First-principles data

compound & space group & case & method & remark & highest-frequency Γ mode without LO–TO splitting [cm⁻¹] & observed \\
\hline
barium hexafluoroiridate(IV) (BaIrF6) & #166 & - & r2SCAN meta-GGA & without LO-TO splitting & 623 & - \\
InGaP2 & Cm & - & DFT (PBEsol) & without LO-TO splitting & 352 & InGaP2 (alloy, F-43m): highest zone-centre phonon 372 cm⁻¹ (infrared transmission) \\
Ti-Ru-Ir compound TiRuIr6 & #123 & - & DFT (PBEsol) & without LO-TO splitting & 253 & - \\
W3MoSe8 & P-6m2 & -1.2% biaxial strain in the (0001) plane & r2SCAN+rVV10 & without LO-TO splitting & 358 & - \\
pyrochlore indium disilicate & - & - & MACE-MPA-0 (machine-learned potential) & without LO-TO splitting & 794 & In2Si2O7 (C2/m): highest zone-centre phonon 1175 cm⁻¹ (infrared spectroscopy) \\
In4PN2Sb & P-4m2 & - & DFT (PBEsol) & without LO-TO splitting & 442 & - \\
AgSO4 & P-1 & - & DFT (PBEsol) & without LO-TO splitting & 1072 & AgSO4 (beta, monoclinic CuSO4-related, P21/c): highest zone-centre phonon 1184 cm⁻¹ (powder, Raman spectroscopy) \\
Pb2SeTe & R-3m & +3% biaxial strain in the (0001) plane, other dimensions held & CHGNet 0.3.0 (machine-learned potential) & without LO-TO splitting & 96 & - \\
InAlN2 (indium aluminum nitride) & #156 & - & PET-OMAD-S (machine-learned potential) & without LO-TO splitting & 702 & - \\
YNi3Ag2 & P6/mmm & - & SevenNet-l3i5 (machine-learned potential) & without LO-TO splitting & 253 & - \\
Sc-Mg-Y compound ScMg6Y & #123 & - & DFT-LDA & without LO-TO splitting & 250 & - \\
CaAl2SnO6 (calcium aluminum tin oxide) & #146 & - & DFT (PBEsol) & without LO-TO splitting & 720 & - \\
V-Ni-Ag compound VNi2Ag & #123 & - & vdW-DF2 & without LO-TO splitting & 253 & - \\
ScCuSe2 & R-3m & - & DFT (PBEsol) & without LO-TO splitting & 331 & - \\
W-Mo-Pt compound WMoPt2 & #123 & - & HSE06 hybrid DFT & without LO-TO splitting & 227 & - \\
hcp hafnium & - & - & HSEsol & without LO-TO splitting & 96 & - \\